DFT results

According to DFT-PBEsol, cubic Nb$_3$Co (Pm-3n) has a V/N of 15.7 A^3/atom. At the DFT-PBEsol level, LiCd5O3F5 (R3m) shows a V/N of 14.9 A^3/atom. Measurements on MgCl2 (P-3m1) find a volume of 22.68 Å³/atom (diffraction). At the PET-MAD-S 1.6 (machine-learned potential) level, tetragonal magnesium dichloride (P4$_2$/mnm) shows a V/N of 21.8 A^3/atom. At the MACE-MPA-0+D3(BJ) (machine-learned potential) level, monoclinic InGa$_2$AsSb$_2$ (Cm) ([100] axis strained uniaxially by +1.6%) shows a V/N of 28.8 A^3/atom.